Simulation summary

crystal & space group & case & method & remark & result & lab value \\
\hline
SnSi$_4$Ge$_5$ & Imm2, orthorhombic & sheared by +1.5% between the [001] and [100] axes & DFT-PBE & - & E$_{strain}$ 0.978 meV/atom; τ$_{shear}$ 0.897 GPa & - \\
SnSi$_4$C$_5$ & R3m, rhombohedral & under biaxial strain of +2.4% in the (10$\bar{1}$0) plane & GFN1-xTB (tight binding) & - & E$_{strain}$ 17.48 meV/atom; average in-plane stress (tensile positive) 9.677 GPa & - \\
WMoSe$_4$ & - & sheet & vdW-DF-C09 & - & valence band maximum below the vacuum level 5.50 eV & - \\
Pb2Bi & P6/mmm & - & DFT-PBE & doubtful & average DOS within approximately ±0.2 eV of the Fermi level 0.713 states/eV per atom; average electron speed at the Fermi level 9.002 10⁵ m/s & - \\
CdZnSnGeO6 & R3 & - & DFT-PBEsol & - & calculated E$_g$^dir 1.604 eV & - \\
tetragonal perovskite BaTiO$_3$ & - & - & DFT-PBE & - & calculated VBM–CBM gap 1.84 eV & band gap 3.3 eV (perovskite, approximate) \\
In$_3$GaP$_4$ & Amm2, orthorhombic & under biaxial strain of +0.75% in the (001) plane & DFT (LDA) & - & electron effective mass 0.05 m_0 & - \\
SnGe$_3$O$_8$ & P2, monoclinic & +1% uniaxial deformation along [001] & PET-OMat-S (machine-learned potential) & - & volume 10.3 Å³ per atom & - \\
2H-SiC & P6$_3$mc, hexagonal & wurtzite-type initial configuration & GFN1-xTB (tight binding) & - & total-energy difference E − E_Cm -134.5 meV/atom & - \\
Zn4S3Te & Cm & - & PBE+D3(BJ) & - & bulk modulus B$_0$ 64 GPa & - \\
wurtzite GaP & P6$_3$mc, hexagonal & - & LAK & - & electron effective mass 0.21 m_0 & GaP (F-43m): electron mass 0.25 m_e (n-type, cyclotron mass, B along [100], pulsed-field cyclotron resonance) \\
LiCl & P6$_3$/mmc, hexagonal & - & GW (G0W0@PBE) & - & calculated E$_g$^dir 8.896 eV & LiCl (Fm-3m): band gap 9.4 eV \\
δ-Al3Ni2 & P-3m1 & +0.8% uniaxial strain along [0001] & DFT-PBE & - & volume 14.0 Å³ per atom & - \\
RuCu2Al & Fm-3m & - & DFT-PBE & - & average DOS within approximately ±0.2 eV of the Fermi level 0.623 states/eV per atom; average electron speed at the Fermi level 3.668 10⁵ m/s & - \\
rock-salt SnSb & Fm-3m & - & DFT-PBEsol & - & bulk modulus B$_0$ 60 GPa & - \\
CsCl-type AuZn & - & - & rVV10 & without LO-TO splitting & highest optical phonon frequency at Γ 126 cm⁻¹ & - \\